DFT results

| Crystal | Space group | System | Theory | Remark | Result | measured |
|---|---|---|---|---|---|---|
| Al5PSb4 | #82 | -1.2% (001) biaxial strain | PET-OMAD-S (machine-learned potential) | - | energy relative to the unstrained structure 2.085 meV atom⁻¹; average in-plane stress (tensile positive) -1.027 GPa | - |
| TaMgN2 | #141 | - | optB86b-vdW | - | volume 10.2 Å^3/atom | - |
| NaGeP | #156 | - | PET-MAD-S 1.6+D3(BJ) (machine-learned potential) | without LO-TO splitting | highest optical phonon frequency at Γ 368 cm⁻¹ | - |
| Sn2SrCa2O7 | #139 | - | r2SCAN | - | E_f -2.53 eV/atom | - |
| InTi5 | #189 | +0.5% (0001) biaxial strain | r2SCAN | - | lattice strain perpendicular to the (0001) planes -0.309 % | - |
| ScRbTeSe | #1 | - | LDA | doubtful: it includes the strain energy of another functional's geometry | E_f -1.42 eV/atom | - |
| CrB4 | Immm | +1.6% biaxial strain in the (001) plane | vdW-DF3-opt1 | - | volume 7.6 Å^3/atom | unstrained CrB4 (Immm): volume 7.45 Å³/atom (diffraction) |
| NaSbTe2 | #160 | - | PET-MAD-S 1.6 (machine-learned potential) | - | Hill shear modulus 11.63 GPa; Young's modulus (Voigt–Reuss–Hill average) 30.57 GPa; elastic stiffness constant C11 48.70 GPa; elastic stiffness constant C12 16.43 GPa; elastic stiffness constant C13 15.79 GPa; elastic stiffness constant C33 54.23 GPa | - |
| Na2Ga2TeSe3 | C2 | - | AM05 | - | volume 28.3 Å^3/atom | - |
| MgAgCsTe2 | #119 | uniaxial ε_[100] = +3%, ε⊥ = 0 | r2SCAN | without LO-TO splitting | highest optical phonon frequency at Γ 242 cm⁻¹ | - |
| YCuZn | C2/m | - | PBEsol | - | electronic DOS in a window of about ±0.2 eV centered on the Fermi energy 0.659 states/eV per atom; Hill shear modulus 26.33 GPa; Young's modulus (Voigt–Reuss–Hill average) 71.71 GPa; intraband plasma frequency ωp (isotropic average) 4.128 eV; mean ρ0 × λ over crystal directions 13.63 10⁻¹⁶ Ω m²; ν (Hill average) 0.362 | - |
| BiSrBaI | #160 | - | LDA | - | E_f -1.46 eV/atom | - |
| calcium zirconate (CaZrO3) | #148 | - | r2SCAN | - | lattice parameter along the a axis 5.580 Å; cell parameter along the c axis 15.20 Å; ρ_calc 4.359 g/cm^3; mean nearest-neighbour (NN) spacing 2.102 Å | CaZrO3 (perovskite type, Pnma): density 4.621 g/cm³ (X-ray cell volume) |
| Cs2AgTlCl2F4 | I4/mmm | - | SevenNet-l3i5+D3(BJ) (machine-learned potential) | doubtful: the cell and its end members may not have kept one structure | mixing energy relative to Cs2AgTlF6 and Cs2AgTlCl6 in the Fm-3m structure 54.06 meV atom⁻¹ | - |
| ScBrI2 | #11 | - | r2SCAN+D3(BJ) | - | wavenumber of the lowest-lying optical phonon at the Brillouin zone centre (negative if imaginary) 34.40 cm⁻¹; mean high-frequency relative permittivity 4.351; n∞ (orientational average) 2.086 | - |
| PbScMg2 | #123 | - | HSE06 | - | wavenumber of the lowest-lying optical phonon at the Brillouin zone centre (negative if imaginary) 123.7 cm⁻¹ | - |
| distrontium germanide (Sr2Ge) | #225 | under uniaxial strain of -1.5% in the [111] direction | PBEsol on HSE06 bands+SOC | - | direction-averaged μe at room temperature 55.97 cm²/Vs; μe along the stress axis at room temperature 55.82 cm²/Vs; mean electron mobility transverse to the applied stress at room temperature 56.04 cm²/Vs; Tr(μh)/3 at room temperature 15.50 cm²/Vs; hole mobility along the stress direction at room temperature 22.75 cm²/Vs; average hole mobility perpendicular to the stress at room temperature 11.87 cm²/Vs | - |
| NiPtRuW | #119 | - | PET-OMat-S (machine-learned potential) | - | volume 14.0 Å^3/atom | - |
| Zn2PdY3 | #164 | - | PBEsol | - | volume 21.4 Å^3/atom | - |
| TaGe | #109 | - | PBEsol | - | E_f -0.07 eV/atom | - |
| Pb4MgTe2S2Se | #12 | - | HSE06 | - | max. Γ phonon freq. (computed cell) 237.1 cm⁻¹ | - |
| HgAg2GeSe3Te | #8 | under 3 GPa pressure | PET-OMAD-S+D3(BJ) (machine-learned potential) | - | wavenumber of the lowest-lying optical phonon at the Brillouin zone centre (negative if imaginary) 21.33 cm⁻¹ | - |
| Rh2MgO6 | #162 | - | r2SCAN | - | wavenumber of the lowest-lying optical phonon at the Brillouin zone centre (negative if imaginary) 191.2 cm⁻¹ | - |
| La2AgAu | Amm2 | - | r2SCAN | - | calculated energy band gap 0.00 eV | - |